Simulation summary

1. LaAl2Ge2 (P-3m1), (0001) in-plane biaxial strain of -0.75%: GGA-PBE lowest optical phonon at the zone centre (negative if imaginary) 94.73 cm⁻¹
2. Ga2AlN3 (Cm): HSE06@PBE calculated band gap 3.66 eV [experimental value: Ga2AlN3 (alloy, P63mc): band gap 4.09 eV (film, photoluminescence peak)]
3. GeSi3O8 (Immm): MACE-MPA-0 (machine-learned potential) energy of formation -2.52 eV per atom
4. Ca3Pb3Nb4S16 (C2/m): HSE06@PBE calculated smallest direct gap 2.569 eV
5. AgTe (P63mc): LDA (remark: doubtful: it includes the strain energy of another functional's geometry) energy relative to the Pnma structure 90.97 meV/atom
6. CdZnSeTe (Ima2): GGA-PBE energy of formation -0.53 eV per atom
7. osbornite (TiN), (110) in-plane biaxial strain of +3%: GGA-PBE density of states within about 0.2 eV of the Fermi level 0.454 states/eV per atom, mean Fermi velocity 6.576 10⁵ m/s, energy relative to the unstrained cell 28.65 meV/atom, mean in-plane stress, positive in tension 15.45 GPa
8. Mn2AlSb (P21): MACE-MPA-0 (machine-learned potential) (remark: without LO-TO splitting) top optical phonon 298 cm⁻¹